DFT results

* CuLaOSe (P4/nmm, tetragonal): MACE-MPA-0 (machine-learned potential) volume 18.4 Å³ per atom [expt.: volume = 18.19 Å³/atom (diffraction)]
* ordered Mg₀.₆Zn₀.₄S₀.₆Se₀.₄ (R3m, rhombohedral), external pressure of 2 GPa: CAM-B3LYP calculated band gap 5.94 eV
* Cu₂BaGeS₄ (P3₁21, trigonal): DFT (LDA) calculated smallest direct gap 0.919 eV [expt.: band gap = 2.49 eV (UV-vis diffuse reflectance)]
* Mg3Zn2S4Te (P1): DFT (r2SCAN) mean electronic relative permittivity 4.758, long-wavelength refractive index (mean over directions) 2.181
* Co₃V₂ (I4/mmm, tetragonal), external pressure of 16 GPa: r2SCAN+rVV10 volume 10.6 Å³ per atom
* BiSeO (I4/mmm, tetragonal), uniaxial strain ∥ [001]: +1%: PBEsol+D3 volume 20.3 Å³ per atom
* SnCoMg₂ (P6₃/mmc, hexagonal), uniaxial strain ∥ [11-20]: -2%: hybrid DFT (HSE06) calculated band gap 0.00 eV
* Sc₂SiO₅ (Cmc2₁, orthorhombic): MACE-MPA-0 (machine-learned potential) lowest optical phonon at the zone centre (negative if imaginary) 96.80 cm⁻¹